First-principles data

Formula & Space group & Theory & Mole fraction of constituent elements other than O and H leached or evolved as gas at 0.8 V, pH 1 [%] & PBR based on oxygen-containing solid products (pH 1, 0.8 V) & Aqueous decomposition free energy ΔG_pbx at 0.8 V and pH 1 [eV per atom] \\
\hline
Cu4Pt5Sb & No. 83 & a Pourbaix diagram (r2SCAN, with tabulated energies of ions and oxides) & 40 & 0.3 & 0.48 \\
pyrite-type PdSe2 & - & a Pourbaix diagram (r2SCAN, with tabulated energies of ions and oxides) & 67 & 0.4 & 0.21 \\
Pt3Sb2Se2 & No. 12 & a Pourbaix diagram (r2SCAN, with tabulated energies of ions and oxides) & 29 & 0.5 & 0.55 \\